Simulation summary

formula; symmetry; system; method; remark; calculated bandgap [eV]; experiment
Ga3InTe4; P3m1; +1.5% uniaxial deformation along [1-100], cell otherwise fixed; HSE06@PBE; -; 0.6; -
AlB5P6; P-62m; -; DFT (r2SCAN); -; 0.7; -
YSc2In2N5; Imm2; -; hybrid DFT (HSE06); -; 2.3; -
Ga2Zn; P4/mmm; -; DFT (PBEsol); -; 0.0; -
paraelectric lithium niobate; -; (11-20) plane strained biaxially by -0.5%; DFT (PBEsol); -; 2.6; LiNbO3 (R3c): optical gap 3.72 eV (single crystal, undoped)
Ba2AlNbO6 (barium aluminum niobate); P4/mmm; using the Ba2FeNbO6 cell parameters; HSEsol; -; 1.7; -
GeSc2Se2Te2; -; two-dimensional crystal, biaxially strained in plane by -1%; DFT-LDA; -; 0.0; -
MnPb4S2Te3; C2/m; (001) plane strained biaxially by +3%; DFT (PBE); -; 0.3; -
CrSb; Pnma; at 10 GPa; DFT (PBEsol); -; 0.0; CrSb (P63/mmc) at ambient pressure: band gap 0 eV (metallic, no gap)
SnCoNa2O4; C2/m; (001) plane strained biaxially by +2%; hybrid DFT (HSE06); -; 2.9; -
SnHgMn2; Pmmm; -; DFT (PBEsol); not the ground state; 0.0; -
TaK2SbO6; P4/mmm; -; DFT-LDA; -; 0.0; -